Simulation summary

Sn2S3Se (Cm), sheet, 1 layer by DFT-LDA (remark: doubtful) → ionization energy 6.60 eV
Ta-Ru-Co compound TaRuCo2 (P4/mmm, #123), neutral V_Co center, 32-atom simulation cell, with respect to the elemental phases by GGA-PBEsol → E_form 2.36 eV
Ge (P6_3/mmc, #194) by DFT-LDA (remark: doubtful) → DOS near E_F (about ±0.4 eV) 0.451 states/eV per atom
Al2SeS (R3m, #160), Ge_Al center (next to 1 Al and 3 Se), on 1 of 14 sublattice sites by PBE+D3(BJ) → substitutional energy 1.68 eV
wurtzite InP (10-10) (P6_3mc, #186), 7.3 Å thick film by GGA-PBE → surface energy 0.50 J/m²; vs measured: InP (F-43m): surface energy 0.86 J/m² ((110) face, fracture surface energy)
Mg2CdZnO4 (P3m1), (11-20) surface, 4.9 Å film by SevenNet-l3i5 (machine-learned potential) → surface energy 0.98 J/m²
TiZrCN (P4mm, #99) by SevenNet-0 (machine-learned potential) → formation energy from the elements -1.29 eV atom⁻¹
β-ZrSi (1 1 0), 14.0 Å thick film by GGA-PBE → DOS near E_F (about ±0.2 eV) 0.633 states/eV per atom
diamond (C), F_C center, on 1 of 32 sublattice sites by WC → substitutional energy 6.88 eV
tantalum titanium molybdenum sulfide (Ta2TiMoS8) (Pmm2, #25), neutral Mo_Ta center (site 2 of 2), 24-atom supercell by rev-vdW-DF2 → DOS near E_F (about ±0.4 eV) 0.590 states/eV per atom
tantalum niobium oxide (TaNbO5) (Pmn2_1, #31) by GGA-PBEsol → formation energy from the elements -2.79 eV atom⁻¹
yttrium scandium indium nitride (YSc2InN4) (I4/mmm, #139), (1 0 0) face, 9.3 Å thick film by GGA-PBEsol → EA 2.82 eV
Ge2TeSe (R3m, #160) by GGA-PBEsol (remark: doubtful) → directional harmonic mean hole mass ⟨1/m_h*⟩⁻¹ 0.098 mₑ
HfZrSe2Te2 (P2/m, #10) by PBE+D3(BJ) → average layer spacing d_avg 6.410 Å
cobalt nickel silicide (Co2NiSi6) (I4/mmm, #139), (1 0 0) face, 5.7 Å thick film by GGA-PBE → electron work function 4.86 eV
w-BN (P63mc), (11-20) surface, 3.8 Å film by GGA-PBEsol → EA 4.15 eV; vs measured: BN (cubic, F-43m): electron affinity -0.3 eV
sanmartinite (ZnWO4), Nb_W center, on 1 of 4 sublattice sites by GGA-PBE → a 4.732 Å, lattice parameter b 5.827 Å, length of lattice vector c 4.996 Å, mean dopant–neighbour distance over the 6 closest atoms 2.028 Å, change in average atomic volume 0.349 %
TiGeSi (1 0 0) (Fdd2, #43), 3.7 Å thick film by DFT-LDA (remark: doubtful: it includes the strain energy of another functional's geometry) → surface energy 1.94 J/m²
low quartz (SiO2) by PET-OMat-S (machine-learned potential) → volume 13.3 Å^3/atom; vs measured: volume 12.55 Å³/atom (diffraction)
titanium cobalt nickel silicide (TiCoNiSi2) (I-4m2, #119) by SevenNet-0 (machine-learned potential) → formation energy from the elements -0.65 eV atom⁻¹
indium gallium antimonide (InGaSb2) (P3m1, #156) by GGA-PBE → a 4.533 Å, length of lattice vector c 7.476 Å
zirconium titanium oxide (ZrTiO4) (Pmmm, #47) by SevenNet-0+D3(BJ) (machine-learned potential) → volume 11.9 Å^3/atom
Cu3RhCo2Al6 (Cmmm) by vdW-DF2 → formation energy from the elements -0.47 eV atom⁻¹
Ba-Na compound BaNa9 (P-6m2, #187) by GGA-PBE → a 3.877 Å, length of lattice vector c 30.74 Å, theoretical density 1.429 g/cc, average nearest-neighbor distance ⟨d_NN⟩ 3.746 Å, smallest interatomic separation 3.711 Å